{"compound": "SnPb2CaTe4", "space_group": "P2/m", "system": "uniaxially strained by -1.2% along [001]", "method": "DD-r²SCANH", "calculated energy band gap [eV]": 0.89}
{"compound": "TlKBr2", "space_group": "P4/mmm", "method": "hybrid DFT (HSE06)", "calculated energy band gap [eV]": 3.22}
{"compound": "PbZnSe2", "space_group": "Cm", "method": "r²SCAN+rVV10", "calculated energy band gap [eV]": 0.94}
{"compound": "Al2BP2As", "space_group": "P3m1", "system": "-1% isotropic strain within the (10-10) plane", "method": "rMS-RPBEl", "calculated energy band gap [eV]": 1.29}
{"compound": "Zn6TeS4Se", "space_group": "Cm", "method": "B1WC", "calculated energy band gap [eV]": 2.69}
{"compound": "LiBiH6", "space_group": "P312", "method": "HISS+SOC", "remark": "doubtful", "calculated energy band gap [eV]": 0.62}
{"compound": "Cd3HgS3Se", "space_group": "R3m", "method": "MS-B86bl", "calculated energy band gap [eV]": 0.75}
{"compound": "CoFeTiSi", "space_group": "F-43m", "system": "using the CrFeCoSi cell parameters", "method": "vdW-DF-cx", "calculated energy band gap [eV]": 0.00}
{"compound": "CuGePTe", "space_group": "R3m", "method": "r²SCAN+SOC", "calculated energy band gap [eV]": 0.00}
{"compound": "Cd3MoN4", "space_group": "Pmn21", "method": "HISS", "calculated energy band gap [eV]": 3.07}
{"compound": "Bi3Co4La2As", "space_group": "Amm2", "method": "hybrid DFT (HSE06)", "remark": "doubtful: the cell isn't fully relaxed", "calculated energy band gap [eV]": 0.00}
{"compound": "PtIrScMg", "space_group": "F-43m", "method": "SCAN+rVV10", "calculated energy band gap [eV]": 0.00}
{"compound": "Mo3Ir", "space_group": "Pm-3n", "system": "-1% uniaxial strain along [111]", "method": "DFT (r2SCAN)", "calculated energy band gap [eV]": 0.00, "observed": "unstrained Mo3Ir (Pm-3n): band gap 0 eV (a metal, no gap)"}
{"compound": "Mg2Hg3Zn3S8", "space_group": "P3m1", "method": "DFT (LDA)", "calculated energy band gap [eV]": 0.32}
{"compound": "Hf2GeN4", "space_group": "P-3m1", "method": "hybrid DFT (HSE06)", "calculated energy band gap [eV]": 1.24}
{"compound": "ZnAu3Ag2", "space_group": "P4/mmm", "method": "HISS+SOC", "calculated energy band gap [eV]": 0.00}
{"compound": "Mo2ZrSiC4", "space_group": "P3m1", "system": "+1% isotropic strain within the (10-10) plane", "method": "hybrid DFT (HSE06)", "calculated energy band gap [eV]": 0.00}
{"compound": "vacancy-ordered double perovskite Rb2TiCl6", "space_group": "Fm-3m", "method": "B3PW91", "calculated energy band gap [eV]": 3.81}
{"compound": "SrTeF6", "space_group": "C2/m", "method": "DD-r²SCANH+SOC", "calculated energy band gap [eV]": 8.19}
{"compound": "PbSi5", "space_group": "C2/m", "system": "-1.2% biaxial strain in the (001) plane", "method": "hybrid DFT (HSE06)", "calculated energy band gap [eV]": 0.42}
{"compound": "CdHgZn5O7", "space_group": "R3m", "method": "CAM-B3LYP", "calculated energy band gap [eV]": 3.86}
{"compound": "InAgSb", "space_group": "P4/nmm", "method": "hybrid DFT (HSE06)", "calculated energy band gap [eV]": 0.00}
{"compound": "Cu7Co", "space_group": "Fm-3m", "method": "HSE12", "remark": "not the ground state", "calculated energy band gap [eV]": 0.00}
{"compound": "AgY2NaSe4", "space_group": "P2/m", "system": "uniaxially strained by -1% along [010]", "method": "r²SCAN0", "calculated energy band gap [eV]": 3.44}